{"formula": "Ge2 Pb1 Si1 (112̄0)", "sg": "R3m, #160", "case": "8.3 Å thick", "xc": "GGA-PBE", "vacuum work function [eV]": 4.53}
{"formula": "Bi1 Sb5 Te6", "sg": "P3m1, #156", "case": "S atom occupying a Te lattice site (site 1 of 6), substituted fraction x = 1/18", "xc": "HSE06@PBE", "remark": "doubtful: the step to a band edge, which was taken from another method's bands, may not hold here", "theoretical electronic gap between occupied and empty levels [eV]": 0.121}
{"formula": "Ba1 O6 Sr1 Ti1 Zr1", "sg": "F4̄3m, #216", "xc": "GGA-PBE", "E_f [eV atom⁻¹]": -3.22}
{"formula": "S3 Sb4 Te3", "sg": "Cm, #8", "xc": "SevenNet-l3i5 (machine-learned potential)", "remark": "without LO-TO splitting", "highest Γ-point phonon frequency [cm-1]": 252}
{"formula": "C2 Si1 W1", "sg": "R3m, #160", "xc": "GGA-PBEsol", "remark": "doubtful: it includes the strain energy of another functional's geometry", "E_f [eV atom⁻¹]": 0.30}
{"formula": "YLuCl6", "sg": "C2", "xc": "r²SCAN", "theoretical band gap [eV]": 5.14}
{"formula": "TaAsBr", "case": "sheet", "xc": "r²SCAN", "remark": "doubtful", "N(E) within ~0.4 eV of E_F [states/eV per atom]": 0.655}
{"formula": "NaScSTe", "sg": "R3m", "xc": "DFT-LDA", "E_f [eV atom⁻¹]": -1.57}
{"formula": "Al1 As2 Ga2 In3 P4", "sg": "Cm, #8", "xc": "PBE+D3(BJ)", "remark": "doubtful: it includes the strain energy of another functional's geometry", "E_f [eV atom⁻¹]": -0.30}
{"formula": "C2 N2 Nb3 Ta1", "sg": "I4/mmm, #139", "xc": "GGA-PBEsol", "N(E) within ~0.4 eV of E_F [states/eV per atom]": 0.404, "excess enthalpy over a mechanical mixture of P4/mmm Nb₂CN and P4/mmm Ta₂CN [meV atom⁻¹]": 1.177}
{"formula": "Ge3 N8 Si3", "sg": "Pm, #6", "xc": "HSE03", "theoretical largest energy gap near the Fermi level [eV]": 4.627, "theoretical electronic gap between occupied and empty levels [eV]": 4.627}
{"formula": "Cs2 Mn1 Te2", "sg": "C2/c, #15", "xc": "GGA-PBEsol", "largest atomic spin magnetic moment [μB]": 4.304}
{"formula": "MgZnO2", "sg": "R-3m", "case": "neutral Mg-on-Zn antisite, under -1.5% of biaxial strain in the (0001) plane ({111} on the underlying cubic axes), 28-atom cell, from the pure elements", "xc": "PET-OMat-S (machine-learned potential)", "ΔE_f [eV]": -2.91}
{"formula": "Cu2 Ga1 In1 O4 (112̄0)", "sg": "P3̄m1, #164", "case": "4.7 Å thick", "xc": "SevenNet-l3i5 (machine-learned potential)", "specific surface energy [J/m2]": 0.74}
{"formula": "hexagonal Laves phase YOs₂", "experiment": "formation enthalpy = -74.4 kJ/mol (powder, direct synthesis calorimetry at 1473 K)", "xc": "vdW-DF", "remark": "doubtful: it includes the strain energy of another functional's geometry", "E_f [eV atom⁻¹]": -0.38}
{"formula": "WMo2", "sg": "Fmmm", "xc": "GGA-PBE", "N(E) within ~0.2 eV of E_F [states/eV per atom]": 0.579, "mean Fermi speed [10⁵ m/s]": 7.118}